Calculated properties

compound; symmetry; case; observed; functional; remark; maximum local spin moment [Bohr magnetons]
MnCu₂SiS₄; Pmn2₁, #31; -; ordered moment = 4.1 μB (for Mn, 2 K, neutron powder diffraction); PBE; -; 4.177
Cr₄AlCuS₈; I4̄m2, #119; -; Cr4AlCuS8 (orthorhombic distorted breathing pyrochlore, Imm2): ordered moment = 2.2 μB (for Cr, 2 K, powder neutron diffraction); r2SCAN; -; 2.760
Al₂CuO₄; I4₁/amd, #141; -; -; PBE; -; 0.618
stranskiite (Zn₂CuAs₂O₈); -; (001) slab, 12.6 Å film; -; PBEsol0; -; 0.749
Na6MnCl8; Fm-3m; -; -; r2SCAN+rVV10; -; 4.466
TaCrO₄; I4₁md, #109; -; -; PBE+rVV10L+U; -; 2.876
TiBiRu2O6; R3; -; -; revPBE; -; 0.290
wolframite WNiO₄; -; -; ordered moment = 2.25 μB (single crystal, for Ni, single-crystal neutron diffraction); PBEsol; not the ground state; 1.499